DFT results

[r²SCAN] Mg6Si2NF [Fm-3m], ε_biax = +0.8% in the (111) plane: volume = 15.7 Å^3/atom
[HSE06+D3] C18H8N4O2 [C2/m]: volume = 9.9 Å^3/atom [experiment: volume 10.04 Å³/atom (296 K, diffraction)]